SCAN run on monoclinic ordered AlP₀.₂Sb₀.₄As₀.₄ (Cm, no. 8) finished: harmonic average of the effective mass of holes over crystal directions = 0.322 m0
DFT-r2SCAN run on tetragonal MnFe₂PtNi₂(110) (P4mm, no. 99), film thickness 5.6 Å (remark: not the ground state; doubtful) finished: spin polarization near EF = -60.60 %
HISS run on rhombohedral CaHfO₃(11-20) (R-3, no. 148), film thickness 11.0 Å finished: VBM depth below vacuum = 7.66 eV
SevenNet-0 (machine-learned potential) run on orthorhombic ordered InP₀.₂As₀.₈ (Imm2, no. 44) finished: Debye temperature (elastic) = 203.2 K
DFT-HSE06 run on Cs2CeCl6 (P-3m1), (0001) surface, 12.0 Å film finished: VBM depth below vacuum = 7.86 eV
N12 run on monoclinic LaY₅As₆ (C2/m, no. 12), neutral interstitial He, calculated in a cell of 36 atoms finished: density of states N(E) averaged over approximately EF ± 0.4 eV = 0.128 states/eV per atom
DFT (LDA) run on SrBe2P2 (I4/mmm), (101) surface, 10.5 Å film finished: calculated Eg = 0.74 eV
DFT-r2SCAN run on monoclinic La₂CoPtO₆ (P2₁/c, no. 14) finished: lattice parameter a = 5.559 angstrom, lattice parameter b = 5.716 angstrom, lattice parameter c = 9.652 angstrom; vs lab value: a = 5.571, b = 5.672, c = 7.888 Å (monoclinic double perovskite, 12 K, P21/n setting, neutron powder diffraction, on the paper's own axes)
LDA (VWN) run on cubic CrRh₃(111) (Pm-3m, no. 221), film thickness 8.6 Å finished: calculated Eg = 0.00 eV
BEEF-vdW run on MgNi5P2 (Immm) (remark: doubtful: it includes the strain energy of another functional's geometry) finished: formation energy = -0.45 eV/atom
sX-LDA run on trigonal Na₂SO₃ (P-3, no. 147), neutral interstitial O, calculated in a cell of 36 atoms finished: calculated largest Eg near the Fermi energy = 6.265 eV, calculated gap between the highest occupied and lowest unoccupied levels = 6.265 eV
DFT-PBEsol run on tetragonal K₄InBr₅(001) (I4/m, no. 87), film thickness 6.5 Å finished: E_vac − E_CBM = 1.32 eV
DFT-PBEsol run on Ca₄Sn₂N, (001) slab, thickness t ≈ 7 Å (ordered-cell indices), Cd substitution at the outermost Ca sites finished: density of states N(E) averaged over approximately EF ± 0.2 eV = 0.368 states/eV per atom
optB86b-vdW run on orthorhombic HfFeP (Pnma, no. 62), substitutional C impurity at the P site, substituted fraction x = 1/8 finished: density of states N(E) averaged over approximately EF ± 0.4 eV = 0.695 states/eV per atom
revM06 run on orthorhombic ordered CuIn₀.₂₅Ga₀.₂₅Al₀.₅S₂ (Amm2, no. 38) finished: median energy of optical transitions = 9.084 eV
DFT-r2SCAN run on RbLiCdS2 (I-4m2), Pd substituting for Li, 1 in 5 finished: total spin magnetic moment of the cell = 1 μB, highest spin moment of any atom = 0.474 μB